DFT results

2H-Ge, +3% uniaxial strain along [1-100] by GGA-PBEsol -> mean atomic volume 23 Å³ per atom; vs expt.: unstrained Ge (Fd-3m): volume = 22.63 Å³/atom (diffraction)
TiMo2AlC2 (P63/mmc) by r²SCAN+SOC -> DOS within ~0.4 eV of E_F 0.429 states/eV per atom
Cs2FeCdC6N6 (Fm-3m), at 2 GPa by PET-MAD-S 1.6 (machine-learned potential) -> mean atomic volume 19 Å³ per atom
Si (Ia-3) by GGA-PBEsol (remark: without LO-TO splitting) -> highest-frequency Γ mode without LO–TO splitting 456 cm-1; vs expt.: Si (diamond, Fd-3m): highest zone-centre phonon = 520.2 cm⁻¹ (single crystal, 298 K, Raman scattering)
LaAlWO6 (P312) by AM05 -> average electronic part of the relative permittivity 4.490, directionally averaged long-wavelength refractive index 2.119, signed birefringence (n_ε − n_ω) -0.044
InGaSeS (Pm) by r²SCAN -> mean atomic volume 30 Å³ per atom
SnSi2O6 (Ima2) by HSE -> calculated energy gap 5.3 eV
CaCd2C3N6 (C2/m) by LDA -> harmonic average of the effective mass of holes over crystal directions 1.295 m_e, VRH shear modulus G 20.62 GPa, Young's modulus E in the Hill approximation 57.92 GPa, highest Gamma-point phonon wavenumber of the calculated cell 2082 cm-1, CdCN2–CaCN2 mixing energy (R-3m endmembers as reference) -0.585 meV atom⁻¹, Poisson's ratio (Hill) 0.405
SnHfSi2O8 (C2/m), on the lattice of SnGeSi2O8 by r²SCAN -> ⟨d_NN⟩ 1.786 angstrom, average Hf-site bond length (6 nearest neighbors) 1.998 angstrom
Cs3TaO2S2 (Imm2), at 0.5 GPa by DSH -> calculated smallest direct gap 5.685 eV
Y2BiO2 (I4/mmm) by rMS-RPBEl -> mean atomic volume 21 Å³ per atom
Zn5S3Te2 (C2), +1.5% uniaxial strain along [010] by HSE -> calculated energy gap 2.4 eV